AgIrS2 (R-3m), on the lattice of AuIrS2; WC; calculated lowest direct band-gap energy E_dir: 1.160 eV
TeSe2 (R-3m, rhombohedral), +1.5% [1-100] uniaxial strain; HSE06+D3; calculated lowest direct band-gap energy E_dir: 0.583 eV; strain energy Es: 1.530 meV atom⁻¹; tension-positive uniaxial stress: 1.103 GPa
Al5PAsSb3 (R3m, rhombohedral); HSE06; calculated lowest direct band-gap energy E_dir: 1.010 eV
silicon(IV) oxide (C2, monoclinic), -1.6% isotropic strain within the (010) plane; HSE06; calculated lowest direct band-gap energy E_dir: 7.556 eV; vs experimental value: unstrained SiO2 (P42/mnm): optical gap = 8.75 eV (single crystal, 290 K, optical absorption threshold)
InGa5As3Sb3 (P3m1, trigonal); HSE06; calculated lowest direct band-gap energy E_dir: 0.217 eV
InGaSe2I2 (Cm), +1.5% biaxial strain in the (010) plane, other dimensions held; r2SCAN+D3(BJ); calculated lowest direct band-gap energy E_dir: 1.512 eV
scandium indium nitride ScInN2 (R-3m, rhombohedral), under biaxial strain of +2.4% in the (0001) plane, other dimensions fixed; r2SCAN; calculated lowest direct band-gap energy E_dir: 2.505 eV
Li3Cl2At (Imm2), +1.2% biaxial strain in the (001) plane; HISS; calculated lowest direct band-gap energy E_dir: 4.660 eV